DFT results

Crystal; Space group; System; measured; Theory; Remark; Result
CuAl2; I4/mmm; -; CuAl2 (I4/mcm): volume 14.96 Å³/atom (diffraction); DFT (PBEsol); -; volume 14.3 Å3/atom
AlB2-type VB2; P6/mmm; +1.6% uniaxial strain along [1-100], other dimensions held; -; DFT (PBE); without LO-TO splitting; maximum zone-center phonon frequency (no LO-TO splitting) 904 cm^-1
zinc-blende ZnS; -; under 4 GPa pressure; "ZnS (zincblende, F-43m) at ambient pressure: a = 5.423 Å (298 K); ZnS (β (cubic), F-43m) at ambient pressure: density 4.1 g/cm³ (theoretical density)"; DFT (PBE); -; "unit-cell edge length a 5.353 Å; ρ_calc 4.220 g/cm3; avg. NN distance r_NN 2.318 Å; shortest center-to-vertex distance in the S coordination polyhedron 2.318 Å; maximum distance from S to its first-shell neighbors 2.318 Å; change in cell volume -4.980 %"
Ga4TeSe2S; No. 156; -; -; PBE+D3; -; m_e* 0.11 m_0
CdZnO2; No. 156; (0001) in-plane biaxial strain of -2.25%, no out-of-plane cell relaxation; -; PET-OMAD-S (machine-learned potential); -; wavenumber of the lowest-lying optical phonon at the Brillouin zone centre (negative if imaginary) 53.78 cm^-1
Si3GeN4SeO; No. 1; P1 chemical order, 38% hetero-pairs; -; MACE-MPA-0 (machine-learned potential); -; total energy minus that of the P1 configuration in which 46% of pairs are unlike 6.060 meV/atom
orthorhombic zinc germanium nitride; No. 33; -1% (001) biaxial strain; unstrained ZnGeN2 (Pna21): band gap 3.2 eV; PBE+D3; -; calculated bandgap energy 1.77 eV
NbWMo2Se8; No. 156; -; -; GFN1-xTB (tight binding); -; volume 19.0 Å3/atom
stishovite (SiO2); P42/mnm; at 6 GPa; -; PET-OMAD-S (machine-learned potential); -; enthalpy relative to the I4/mmm phase -303.5 meV/atom
CsCl-type TiCu; -; relaxed from P4/mmm; TiCu (P4/nmm): formation enthalpy -22.25 kJ/mol (calorimetry); r2SCAN meta-GGA; doubtful: it includes the strain energy of another functional's geometry; enthalpy of formation -0.08 eV/atom
stannite-type Cu2HgSiTe4; -; -3.6% (001) biaxial strain; -; MACE-MPA-0 (machine-learned potential); without LO-TO splitting; maximum zone-center phonon frequency (no LO-TO splitting) 332 cm^-1
SiGe; No. 53; -3% (001) biaxial strain; -; r2SCAN meta-GGA; -; "strain energy E_s 21.30 meV/atom; mean in-plane stress σ_∥ (positive = tensile) -5.452 GPa"
In2GeSiO7; No. 8; -3% (001) biaxial strain; -; PBE+D3; -; m_e* 0.30 m_0
Sc2InN3; No. 164; -1.2% (0001) biaxial strain; -; DFT (PBE); -; wavenumber of the lowest-lying optical phonon at the Brillouin zone centre (negative if imaginary) 117.8 cm^-1
SnSiGe2; No. 115; -2% axial strain in the [100] direction; -; PET-MAD-S 1.6 (machine-learned potential); without LO-TO splitting; maximum zone-center phonon frequency (no LO-TO splitting) 375 cm^-1
BaGeCO; No. 156; -; -; r2SCAN meta-GGA; -; enthalpy of formation 0.21 eV/atom
α-cobalt; No. 194; -; -; revPBE; without LO-TO splitting; maximum zone-center phonon frequency (no LO-TO splitting) 216 cm^-1
B20 PtAl; No. 198; -; -; EAM (force field); -; volume 15.3 Å3/atom
GeSi3O8; No. 5; -0.5% axial strain in the [010] direction; -; optB88-vdW; -; "hole conductivity effective mass (directional harmonic mean) 2.444 m_0; strain energy E_s 0.065 meV/atom; uniaxial normal stress (compression negative) -0.248 GPa"
Ba2CdSnH8; P4mm; -; -; r²SCAN+D3(BJ); -; density of states within about 0.4 eV of the Fermi energy 0.063 states/eV per atom
GeTi3O8; No. 5; -; -; DFT (PBEsol); -; average nearest-neighbor distance at the 4-coordinate Ti site 1.802 Å
double perovskite La2CrFeO6; No. 148; -3% strain along the [0001] axis, no transverse cell relaxation; -; revTPSS; not the ground state; magnetic moment 0.50 μ_B/atom
Pb3V4O13; No. 160; -; -; PBE+U; -; volume 13.4 Å3/atom
SiSn; P-3m1; -; -; DFT (PBE); -; volume 27.5 Å3/atom